First-principles data

We ran PET-OMat-S (machine-learned potential) on NbV3CN3 (P3m1) (remark: without LO-TO splitting) and found that its highest Γ-point phonon frequency is 683 cm⁻¹.
When MgSnB4 (P6/mmm) is calculated with PET-MAD-S 1.6 (machine-learned potential) (remark: without LO-TO splitting), the highest Γ-point phonon frequency is 752 cm⁻¹.
We ran SevenNet-0 (machine-learned potential) on MgMn5Te6 (P3m1) (remark: without LO-TO splitting) and found that its highest Γ-point phonon frequency is 245 cm⁻¹.
We ran vdW-DF2 on lead tungstate (PbWO4) (I4_1/amd) (remark: without LO-TO splitting) and found that its highest Γ-point phonon frequency is 883 cm⁻¹. In experiments on PbWO4 (scheelite, I41/a), the highest zone-centre phonon is 906 cm⁻¹ (300 K, Raman scattering).
We ran SevenNet-l3i5 (machine-learned potential) on VNi2Ga (P2_1/m) (remark: without LO-TO splitting) and found that its highest Γ-point phonon frequency is 265 cm⁻¹.
When MnRu (Pm-3m) (lattice parameters set to MnFe values) is calculated with DFT (PBEsol) (remark: without LO-TO splitting), the highest Γ-point phonon frequency is 309 cm⁻¹.
When CaMn2NbO6 (P1) is calculated with DFT (PBEsol) (remark: without LO-TO splitting), the highest Γ-point phonon frequency is 676 cm⁻¹.
We ran PET-OMat-S (machine-learned potential) on Cd2InVAs4 (I-4) (remark: without LO-TO splitting) and found that its highest Γ-point phonon frequency is 310 cm⁻¹.
When BaSrPt (P4/nmm) is calculated with DFT (r2SCAN) (remark: without LO-TO splitting), the highest Γ-point phonon frequency is 150 cm⁻¹.
We ran PET-OMAD-S+D3(BJ) (machine-learned potential) on Ag2LiSbSe4 (I-42m) (remark: without LO-TO splitting) and found that its highest Γ-point phonon frequency is 363 cm⁻¹.
We ran SevenNet-0 (machine-learned potential) on PbHgTe2 (C2/m) (remark: without LO-TO splitting) and found that its highest Γ-point phonon frequency is 129 cm⁻¹.
We ran PET-OMat-S (machine-learned potential) on MoNi2Cu (P4/mmm) (remark: without LO-TO splitting) and found that its highest Γ-point phonon frequency is 259 cm⁻¹.
We ran SevenNet-0 (machine-learned potential) on Ni9ZnSn2 (P4/mmm) (remark: without LO-TO splitting) and found that its highest Γ-point phonon frequency is 244 cm⁻¹.
When ZrRhAl (P-62m) is calculated with PET-OMAD-S (machine-learned potential) (remark: without LO-TO splitting), the highest Γ-point phonon frequency is 327 cm⁻¹.
We ran PET-OMAD-S (machine-learned potential) on YZnPb2 (P4/nmm) (remark: without LO-TO splitting) and found that its highest Γ-point phonon frequency is 152 cm⁻¹.
When MgZnSe2 (P-6m2) is calculated with DFT (PBEsol) (remark: without LO-TO splitting), the highest Γ-point phonon frequency is 320 cm⁻¹.
When BaAg2Ga3 (P6/mmm) is calculated with PET-OMAD-S (machine-learned potential) (remark: without LO-TO splitting), the highest Γ-point phonon frequency is 178 cm⁻¹.
We ran PET-OMat-S (machine-learned potential) on Pt4PdFe7 (P-1) (remark: without LO-TO splitting) and found that its highest Γ-point phonon frequency is 239 cm⁻¹.
We ran DFT (PBEsol) on Ti3Mo5 (Imm2) (remark: without LO-TO splitting) and found that its highest Γ-point phonon frequency is 287 cm⁻¹.
When SrCuAs (I4_1md) is calculated with DFT (PBEsol) (remark: without LO-TO splitting), the highest Γ-point phonon frequency is 223 cm⁻¹.
We ran PET-OMat-S (machine-learned potential) on Sc4Pd2AgIn (R-3m) (remark: without LO-TO splitting) and found that its highest Γ-point phonon frequency is 210 cm⁻¹.
We ran MACE-MPA-0 (machine-learned potential) on SrPdP2O6 (R3) (remark: doubtful: it relaxed to a cell whose proportions differ from the given one's by over 8%; without LO-TO splitting) and found that its highest Γ-point phonon frequency is 1169 cm⁻¹.
When Ga4Al4P5As3 (Pmm2) is calculated with GFN1-xTB (tight binding) (remark: without LO-TO splitting), the highest Γ-point phonon frequency is 399 cm⁻¹.
When Fe3Ir2PdNi6 (Pmm2) is calculated with MACE-MPA-0 (machine-learned potential) (remark: without LO-TO splitting), the highest Γ-point phonon frequency is 250 cm⁻¹.
We ran SevenNet-l3i5 (machine-learned potential) on Co4AuSn5 (P4/mmm) (remark: without LO-TO splitting) and found that its highest Γ-point phonon frequency is 169 cm⁻¹.
We ran DFT (r2SCAN) on Lu2InGaC2O2 (P3m1) (remark: without LO-TO splitting) and found that its highest Γ-point phonon frequency is 639 cm⁻¹.
When TaPt6Sn (P4/mmm) is calculated with DFT (PBEsol) (remark: without LO-TO splitting), the highest Γ-point phonon frequency is 177 cm⁻¹.
When GeZrO3 (R3m) is calculated with MACE-MPA-0 (machine-learned potential) (remark: without LO-TO splitting), the highest Γ-point phonon frequency is 580 cm⁻¹.
When TaZrAl4 (F-43m) is calculated with PET-OMAD-S (machine-learned potential) (remark: without LO-TO splitting), the highest Γ-point phonon frequency is 522 cm⁻¹.
When Ti3VN4 (Cmmm) is calculated with PET-OMAD-S (machine-learned potential) (remark: without LO-TO splitting), the highest Γ-point phonon frequency is 626 cm⁻¹.
We ran DFT (PBEsol) on ZrFe2Sn (Fm-3m) (remark: without LO-TO splitting) and found that its highest Γ-point phonon frequency is 244 cm⁻¹.
We ran PET-OMAD-S (machine-learned potential) on ScTiCu2Si2 (P2_1/m) (remark: without LO-TO splitting) and found that its highest Γ-point phonon frequency is 389 cm⁻¹.